We ran DFT (PBEsol) on trigonal AgC$_2$N$_3$ [P3$_1$21] (+4.5% shear, axes [0001] and [11-20]) (remark: doubtful: the cell isn't fully relaxed) and found that its energy relative to the unstrained cell is 0.241 meV/atom and its shear stress is 0.152 GPa.

We ran DFT (PBEsol) on MgZnO$_2$ (magnesium zinc oxide) [R-3m] (ε_[0001] = +0.8%, uniaxial) and found that its volume is 9.6 Å³/atom.

We ran DFT (PBEsol) on CsSbTe2 [R-3m] (remark: doubtful) and found that its mean electronic relative permittivity is 13.05 and its long-wavelength refractive index (mean over directions) is 3.613.

We ran r2SCAN meta-GGA on BaZrN$_2$ (barium zirconium nitride) [P4/nmm] (at 16 gigapascals) and found that its lowest optical phonon at the zone centre (negative if imaginary) is 86.23 cm⁻¹.

When Zn2Pb2SeSTe2 [Pm] (keeping the Pb2Sn2SeSTe2 lattice) is calculated with HSE06 hybrid DFT (remark: doubtful: a control may not isolate what it is meant to, or may not be quite as described), the mean distance to the nearest neighbour is 2.628 Å.

We ran MACE-MPA-0 (machine-learned potential) on Cu$_4$PtAl$_5$ intermetallic [P4/mmm] and found that its energy of formation is -0.33 eV/atom.

When Pd$_8$Te (palladium telluride) [I4/mmm] (uniaxial [001] strain of +2%, laterally clamped) is calculated with r2SCAN meta-GGA, the density of states within about 0.2 eV of the Fermi level is 0.996 states/eV per atom, the energy relative to the unstrained cell is 3.616 meV/atom and the uniaxial stress, positive in tension is 3.643 GPa.

When Al2 In1 N1 P2 [I-4m2] (uniaxial [001] strain of -4.5%, laterally clamped) is calculated with TASK, the theoretical smallest direct gap is 1.428 eV.

We ran r2SCAN+D3(BJ) on La$_2$Te$_3$ (lanthanum telluride) [R-3c] and found that its mean electron mass is 0.96 m_e.

When Br1 H1 I1 Y1 [P6$_3$mc] (ε_[0001] = +1%, uniaxial) is calculated with rVV10, the volume is 24.8 Å³/atom.

When AuCu$_2$Zn intermetallic [P4/mmm] is calculated with HSE06 hybrid DFT, the density of states within about 0.2 eV of the Fermi level is 0.234 states/eV per atom, the mean Fermi velocity is 13.02 10⁵ m/s, the shear modulus (Hill average) is 42.99 GPa, the Young's modulus (Hill average) is 115.9 GPa, the elastic constant C11 is 161.1 GPa and the elastic constant C12 is 110.7 GPa.

We ran HSE06 hybrid DFT on AgInSe$_2$ (silver indium selenide) [C2/m] and found that its volume is 27.9 Å³/atom. Experimentally, AgInSe2 (I-42d) has a volume of 27.27 Å³/atom (diffraction).

We ran HSE06 hybrid DFT on NiYSe (nickel yttrium selenide) [Amm2] and found that its transverse speed of sound in a polycrystal is 2.965 km/s and its elastic Debye temperature is 375.4 K.

When MgCdZn$_2$ intermetallic [Cmmm] is calculated with HSE06 hybrid DFT (remark: doubtful), the mean Fermi velocity is 11.38 10⁵ m/s.

We ran r2SCAN meta-GGA on Sc$_2$TiN (scandium titanium nitride) [Immm] and found that its energy of formation is -1.06 eV/atom.

When Ca1 Cl1 Na1 S1 [R3m] is calculated with DFT-LDA, the mean electron mass is 0.37 m_e.